- WRu2Ni [P4/mmm]: DFT (LDA) (remark: without LO-TO splitting) highest-frequency Γ mode without LO–TO splitting 236 cm⁻¹
- molybdenum hemicarbide [R-3m, rhombohedral]: DFT-PBEsol (remark: without LO-TO splitting) highest-frequency Γ mode without LO–TO splitting 656 cm⁻¹
- Li3Cl2At [Imm2]: DFT-r2SCAN (remark: without LO-TO splitting) highest-frequency Γ mode without LO–TO splitting 376 cm⁻¹
- Fe2PtPd [P4/mmm, tetragonal], biaxial ε∥ = +2.4%, (001) plane: DFT-HSE06 (remark: without LO-TO splitting) highest-frequency Γ mode without LO–TO splitting 226 cm⁻¹
- Sn3S2Te [P-3m1, trigonal]: DFT-r2SCAN (remark: without LO-TO splitting) highest-frequency Γ mode without LO–TO splitting 218 cm⁻¹
- hexagonal chromium disilicide, -3.6% strain applied along the [0001] axis: DFT-r2SCAN (remark: without LO-TO splitting) highest-frequency Γ mode without LO–TO splitting 525 cm⁻¹; vs observed: CrSi2 (P6222): highest zone-centre phonon 456 cm⁻¹ (the highest Raman-active mode, at 295 K, by Raman spectroscopy, on a single crystal)
- ScAuOSe [Cmme, orthorhombic]: DFT-HSE06 (remark: without LO-TO splitting) highest-frequency Γ mode without LO–TO splitting 513 cm⁻¹
- MgZr3As [Pm-3m, cubic]: DFT-r2SCAN (remark: without LO-TO splitting) highest-frequency Γ mode without LO–TO splitting 385 cm⁻¹